First-principles data

## Sn2S2SeTe [P3m1], (0001) plane strained biaxially by +1%
PBE+D3(BJ) results
strain perpendicular to the (0001) plane: -0.942 %

## Ta2NbW2C5 [C2/m]
DFT-r2SCAN results
DOS within ~0.2 eV of EF: 0.389 states/eV per atom

## Ba2TiVS6 [P-3m1], +1.5% biaxial strain in the (11-20) plane
DFT-PBEsol results
remark: doubtful
DOS within ~0.2 eV of EF: 0.305 states/eV per atom

## MgCoO2 (magnesium cobalt oxide) [Pmn2_1]
MACE-MPA-0 (machine-learned potential) results
remark: not the ground state; without LO-TO splitting
highest-frequency Γ mode without LO–TO splitting: 516 cm-1

## Al2GaP2As [Cm]
AM05 results
formation energy from the elements: -0.44 eV atom⁻¹

## RbSrLaMoO6 [F-43m]
DFT (LDA) results
formation energy from the elements: -2.82 eV atom⁻¹

## PbV5Ge6 (lead vanadium germanide) [P3m1]
DFT-PBE results
remark: doubtful: the cell's symmetry or starting geometry may have kept it from a lower structure
formation energy from the elements: 0.39 eV atom⁻¹

## 2H-Si0.5Ge0.5, uniaxial strain ∥ [11-20]: -4.5%, transverse dimensions constant
DFT-PBE results
strain energy: 24.10 meV/atom
longitudinal stress in uniaxial tension (+) or compression (−): -8.048 GPa

## Zr3Ge3N8 [R3]
DFT-r2SCAN results
remark: doubtful
orientationally averaged effective hole mass (harmonic average): 2.124 m0

## Sn5Cd3O8 (tin cadmium oxide) [Cm], (001) plane strained biaxially by +1.2%
rVV10 results
maximum first-shell Cd–neighbour separation r_max: 2.736 Å
strain perpendicular to the (001) plane: -2.124 %

## Nd2Co5Zn2 [R-3m]
DFT-PBE results
formation energy from the elements: -0.12 eV atom⁻¹

## WMoS4 [P-6m2], +3% biaxial strain in the (0001) plane
B3PW91 results
calculated electronic band gap: 1.29 eV
measured: unstrained WMoS4 (alloy, P63/mmc): band gap 1.4 eV (photoluminescence at ambient conditions)

## ordered inverse spinel Mg2TiO4, (001) plane strained biaxially by -4.5%
rigid-ion Morse (force field) results
volume: 10.5 Å³/atom

## ordered TaAs0.5P0.5 [Imm2], (001) plane strained biaxially by -0.5%
DFT-PBE results
DOS within ~0.2 eV of EF: 0.141 states/eV per atom
strain energy: 0.962 meV/atom
mean in-plane normal stress in the tension-positive convention: -1.784 GPa

## Cr2CoPb intermetallic [Fm-3m]
optB86b-vdW results
DOS within ~0.2 eV of EF: 1.082 states/eV per atom
avg. Fermi velocity vF: 1.947 10⁵ m/s
DOS spin polarization near EF: 44.52 %
maximum local spin moment: 2.713 μB

## Ca5V3O12 (calcium vanadium oxide) [P-1]
PBE+U results
volume: 11.9 Å³/atom

## Ba2ScTaO6 (barium scandium tantalum oxide) [P4/mmm]
SevenNet-0 (machine-learned potential) results
remark: without LO-TO splitting
highest-frequency Γ mode without LO–TO splitting: 709 cm-1

## rock-salt InN [Fm-3m]
DFT (LDA) results
remark: doubtful: it includes the strain energy of another functional's geometry
formation energy from the elements: -0.01 eV atom⁻¹
measured: InN (P63mc): formation enthalpy -4.8 kcal/mol, or -0.104 eV/atom (298 K)

## TbH2 [Fm-3m], -2.25% biaxial strain in the (111) plane
DFT-PBEsol results
remark: not the ground state
a-axis length: 5.118 Å
density ρ: 7.978 g cm⁻³
mean distance to the closest neighbouring atom: 2.212 Å
shortest center-to-vertex distance in the Tb coordination polyhedron: 2.212 Å
maximum first-shell Tb–neighbour separation r_max: 2.231 Å
strain perpendicular to the (111) plane: 0.902 %
measured: unstrained TbH2 (Fm-3m): a = 5.246 Å; unstrained TbH2 (fluorite, Fm-3m): density 7.4 g/cm³

## CuAu intermetallic [P4/mmm], using the CuIn cell parameters
DFT-PBE results
softest optical mode frequency at q = 0 (negative if unstable): 80.86 cm-1

## Cs2CuMnF6 (cesium copper manganese fluoride) [R3m]
PBE+U results
magnetic moment: 0.10 μ_B/atom

## Ni [Im-3m]
CHGNet 0.3.0 (machine-learned potential) results
remark: doubtful: the cell is unstable against strain in DFT
elastic tensor component C11: 143.1 GPa
elastic tensor component C12: 213.3 GPa
elastic tensor component C44: 114.5 GPa

## HfWO5 (hafnium tungsten oxide) [I4mm]
DFT (LDA) results
remark: doubtful
orientationally averaged effective hole mass (harmonic average): 1.584 m0

## Gd2O3 [P6/mmm]
DFT-PBEsol results
maximum local spin moment: 6.784 μB

## CuPt-ordered InAs0.5Sb0.5 [R3m]
DFT-PBE results
remark: doubtful
DOS within ~0.2 eV of EF: 0.029 states/eV per atom

## KBiHf2O6 [Amm2], at 15 GPa
HSEsol results
calculated minimum direct band gap: 5.429 eV

## AgLiCu2Te2 (silver lithium copper telluride) [P-3m1]
DFT (LDA) results
DOS within ~0.2 eV of EF: 0.113 states/eV per atom

## PbMg3S4 (lead magnesium sulfide) [R3m]
PET-OMAD-S (machine-learned potential) results
volume: 25.0 Å³/atom

## AsSbSTe2 [R3m], at 3 gigapascals
PBE+D3(BJ) results
(V − V0)/V0: -5.711 %

## LiAg3Cl4 (lithium silver chloride) [C2/m], (001) plane strained biaxially by +1.5%
DFT-PBE results
volume: 21.2 Å³/atom

## HfWTi2O8 (hafnium tungsten titanium oxide) [Cmmm], uniaxial [100] strain of -3%
rSCAN results
remark: doubtful: the run may have ended in a false, metastable or unconverged electronic or spin state
DOS within ~0.4 eV of EF: 0.463 states/eV per atom
DOS spin polarization near EF: 28.08 %
maximum local spin moment: 0.304 μB

## ZrTa2C3 (zirconium tantalum carbide) [P2_1/m], uniaxial [001] strain of +1%
DFT-r2SCAN results
calculated electronic band gap: 0.00 eV